formula  space group  system  theory  result  experimental value
CuPt-ordered GaAlAs₂  -  Sn-for-As substitution (Sn_As) (next to 1 Al and 3 Ga), 1 of 14 replaced  PBEsol  lattice parameter a 4.035 Å; c 19.93 Å; average distance from the impurity site to the 4 nearest atoms 2.587 Å; per-atom volume change ΔV/V0 1.807 %  -
tetragonal LuNi₄P₂  No. 136  -  PBEsol  lattice parameter a 6.941 Å; c 3.545 Å; volumetric mass density 9.173 g/cc; average nearest-neighbor distance ⟨dNN⟩ 2.329 Å; minimum interatomic distance 2.260 Å  a = 7.047, c = 3.583 Å (powder X-ray diffraction)